Computed values

PdPt₃ (No. 221) was studied in DFT (PBEsol), where its N(E) within ~0.2 eV of EF equals 1.790 states/eV per atom, its modulus of rigidity (Hill average) equals 71.93 GPa, its Hill Young's modulus EH equals 198.2 GPa, its second-order elastic constant C11 equals 338.8 GPa, its second-order elastic constant C12 equals 234.8 GPa and its second-order elastic constant C44 equals 89.42 GPa. Within HSE06@PBE, YTaO₄ (No. 14) is found to have a calculated band gap of 5.63 eV. Experimentally, YTaO4 (phase not stated) has an optical gap of 5.0 eV (luminescence excitation spectrum). NiBr₂ (No. 166) (+0.8% (0001) biaxial strain) was studied in PBE+D3(BJ), where its highest spin moment of any atom equals 1.370 μ_B, its strain energy equals 0.859 meV per atom and its average of the two in-plane principal stresses (tension taken as positive) equals 0.809 GPa. As measured, unstrained NiBr2 (R-3m) has an ordered moment of 2 μB (for Ni). A sheet of TiPt2S2Se4 (+2% uniaxial strain along a shortest lattice vector) was studied in DFT (PBEsol), where its calculated band gap equals 0.65 eV. Mg₂ZnCl₆ (No. 12) was studied in PBE+D3(BJ), where its calculated lowest direct bandgap equals 4.794 eV. TiTa (No. 59) was studied in r2SCAN meta-GGA, where its N(E) within ~0.2 eV of EF equals 0.946 states/eV per atom. Within DFT (PBE), TiNbO₄ (No. 109) is found to have an average volume per atom of 11.4 Å3/atom. Mg₂Cd₂SeTe₃ (No. 42) (+2.4% (001) biaxial strain) was studied in DFT (PBEsol), where its average volume per atom equals 32.4 Å3/atom. Within DFT (PBEsol), CoRh3 (Cmmm) (on the lattice of CoCu3) is found to have a calculated band gap of 0.00 eV. Ge7C (P3m1) was studied in DFT (PBE), where its average volume per atom equals 21.1 Å3/atom. HfZrO4 (P-4m2) (-1.5% uniaxial strain along [001], other dimensions held) was studied in B3LYP, where its calculated lowest direct bandgap equals 6.226 eV. Within PET-MAD-S 1.6 (machine-learned potential), spinel CdGa₂O₄ (+1% [110] uniaxial strain) is found to have an average volume per atom of 11.4 Å3/atom. SnZnO2 (P4mm) was studied in PBE+D3(BJ) (remark: doubtful), where its harmonic average of the effective mass of holes over crystal directions equals 1.094 m0. Zr₂HfSe₆ (No. 164) was studied in DFT (PBEsol) (remark: doubtful), where its N(E) within ~0.2 eV of EF equals 0.406 states/eV per atom. Within MACE-MPA-0 (machine-learned potential), CsH₂AsO₄ (No. 4) is found to have an average volume per atom of 17.1 Å3/atom. In experiments on CsH2AsO4 (Fdd2), the volume is 15.72 Å³/atom (diffraction). HfPtS₄ (No. 12) was studied in DFT-LDA, where its calculated band gap equals 0.28 eV. InGaTe2 (P63mc) was studied in PBE+D3(BJ), where its formation enthalpy equals -0.26 eV/atom. Within DFT (PBEsol), Al₃As₂P (No. 36) is found to have an average volume per atom of 22.1 Å3/atom. CsAgVF₆ (No. 74) was studied in PBE+U, where its highest spin moment of any atom equals 1.170 μ_B. Ga₂AsBi (No. 156) (-2% [11̄00] uniaxial strain) was studied in DFT (PBE), where its a equals 4.246 Å, its c equals 7.128 Å, its mass per unit volume equals 6.232 g cm⁻³, its average nearest-neighbor distance equals 2.571 Å, its minimum first-shell distance around Ga equals 2.515 Å and its largest Ga–ligand distance in the first coordination shell equals 2.783 Å. Y4Co3Ga16 (P4/mmm) was studied in DFT (PBE), where its formation enthalpy equals -0.51 eV/atom. Within rigid-ion Morse (force field), GeSi₂O₆ (No. 5) (-2.4% [001] uniaxial strain) is found to have an average volume per atom of 13.5 Å3/atom. Within DFT (PBEsol), beta-tin Ge (No. 141) is found to have an average volume per atom of 18.3 Å3/atom. In the lab, Ge (Fd-3m) shows a volume of 22.64 Å³/atom (298 K, diffraction). Tl₃FeF₆ (No. 225) was studied in PBE+U, where its calculated band gap on the k-point mesh, which may exceed the true gap (0 if below 0.1 eV) equals 2.88 eV. Within DFT (PBE), ordered TiSi₀.₅Ge₀.₅ (No. 12) (biaxially strained by +2.4% in the (001) plane, cell otherwise fixed) (remark: without LO-TO splitting) is found to have a highest optical phonon frequency at Γ of 341 cm^-1. Within HSE06@PBE, ordered In₀.₅Ga₀.₅P (No. 156) (-2.4% (0001) biaxial strain) is found to have a calculated lowest direct bandgap of 1.568 eV. In experiments on unstrained In0.5Ga0.5P (alloy, F-43m), the band gap is 1.98 eV. 2H-MoTe2 (P63/mmc) (+2% biaxial strain in the (0001) plane) was studied in r²SCAN+rVV10, where its average volume per atom equals 26.5 Å3/atom. When unstrained MoTe2 (P63/mmc) is measured, the volume is 24.96 Å³/atom (diffraction). Al₅GaAs₄Sb₂ (No. 1) (biaxially strained by +2% in the (100) plane, cell otherwise fixed) was studied in DFT-LDA, where its me* equals 0.05 m0. Within optB88-vdW, W2Mo5 (C2/m) (-1% uniaxial strain along [001]) is found to have a N(E) within ~0.2 eV of EF of 0.579 states/eV per atom. Within DFT-LDA, Au₂AgSn (No. 187) (-1% (0001) biaxial strain) is found to have a calculated band gap of 0.00 eV. Ca3In2N4 (C2/c) was studied in GLLB-SC, where its me* equals 0.23 m0. Within AM05, CoFe2Pt (P4/mmm) (on the lattice of RuFe2Pt) is found to have a N(E) within ~0.4 eV of EF of 1.164 states/eV per atom and a highest spin moment of any atom of 2.823 μ_B.